Calculated properties

We ran BEEF-vdW on WCu8 in I4/mmm and found that its cell volume per atom is 12.9 Å³/atom.

We ran PET-MAD-S 1.6 (machine-learned potential) on Cu8Ge in I4/mmm (+0.5% biaxial strain in the (001) plane) and found that its strain energy per atom is 0.210 meV atom⁻¹ and its average of the two in-plane principal stresses (tension taken as positive) is 0.558 GPa.

We ran rVV10 on Te4As3PS2 in Cm and found that its electron effective mass is 0.11 m0.

We ran rev-vdW-DF2 on Sc2CI2 in P-3m1 (-1.5% biaxial strain in the (0001) plane, other dimensions held) and found that its strain energy per atom is 5.373 meV atom⁻¹ and its average of the two in-plane principal stresses (tension taken as positive) is -2.557 GPa.

We ran HSE06+BSE on cubic Ba2BiTaO6 and found that its n(589 nm) with excitonic effects is 2.389.

When VMoCl6 in R-3 is calculated with r2SCAN, the cell volume per atom is 22.0 Å³/atom.

When TiNb6Au in Amm2 is calculated with r2SCAN, the calculated bandgap is 0.00 eV.

We ran r2SCAN on Mn5Au7 in C2/m and found that its ΔEf is -0.28 eV per atom.

We ran PET-MAD-S 1.6 (machine-learned potential) on K2MgGeS4 in I-42m and found that its single-crystal elastic constant C44 is 12.58 GPa, its Hill-averaged Poisson ratio is 0.259, its longitudinal wave speed cL in a polycrystal is 4.401 km s⁻¹, its transverse elastic wave velocity in the polycrystal is 2.510 km s⁻¹ and its Debye temperature (elastic) is 288.1 K.

When GeGa2S4 in I-4m2 is calculated with optB88-vdW, the DOS near EF (about ±0.2 eV) is 0.222 states/eV per atom.

When ZrTaSe2Te2 in P-3m1 is calculated with OFR2, the DOS near EF (about ±0.2 eV) is 0.479 states/eV per atom.

When Fe7Ni2 in P-3m1 (+2.4% biaxial strain in the (0001) plane) is calculated with r2SCAN, the total magnetic moment per atom is 2.40 μB per atom.

We ran PBEsol on V2MoCoIr2Si3 in Amm2 and found that its ΔEf is -0.58 eV per atom.

When TaN in P6_3/mmc (on the lattice of HfN) is calculated with LAK (remark: doubtful), the ⟨vF⟩ is 5.014 10⁵ m/s.

When CaIr2In7 in I4/mmm is calculated with r2SCAN, the cell volume per atom is 22.8 Å³/atom.

We ran PBEsol on CaFe4Sb12 in Im-3 and found that its ΔEf is -0.22 eV per atom.

We ran PBEsol+DMFT on V2Ta3Nb2C7 in R3m and found that its largest long-lived d-shell local moment in the paramagnetic state is 0.186 Bohr magnetons, its largest instantaneous d-shell magnetic moment is 1.774 Bohr magnetons and its mass enhancement m*/m is 1.127.

When Gd4SnPTe2 in Imma (C2/m order with 62% unlike pairs) is calculated with PBEsol, the density ρ is 7.745 g/cm³, the average nearest-neighbor distance ⟨dNN⟩ is 3.007 angstrom, the unit cell dimension a is 8.557 angstrom, the b is 12.11 angstrom and the unit cell dimension c is 8.557 angstrom.

We ran SevenNet-0 (machine-learned potential) on Hf5Ru in P4/mmm and found that its ΔEf is -0.22 eV per atom.

When Ag3Cu4 in I4/mmm (-1% biaxial strain in the (001) plane) is calculated with r2SCAN, the strain component in the direction normal to (001) is 1.766 %.

We ran LDA on Pb2Sc2O5 in C2/m (remark: doubtful: it includes the strain energy of another functional's geometry) and found that its ΔEf is -2.77 eV per atom.

We ran LAK on BaSrScBiO6 in R3 and found that its electron effective mass is 0.61 m0.

We ran HSE06 on scheelite-type RbReO4 (+1% biaxial strain in the (100) plane) and found that its calculated bandgap is 5.82 eV.

When Ba2OTe in P4/nmm (-3% biaxial strain in the (001) plane) is calculated with HSE06, the unit cell dimension a is 4.907 angstrom, the unit cell dimension c is 10.17 angstrom, the density ρ is 5.674 g/cm³, the maximum first-shell bond length around barium is 2.625 angstrom and the strain component in the direction normal to (001) is 1.246 %. In the lab, unstrained Ba2OTe (P4/nmm) shows a = 5.034, c = 9.944 Å (200 K, diffraction).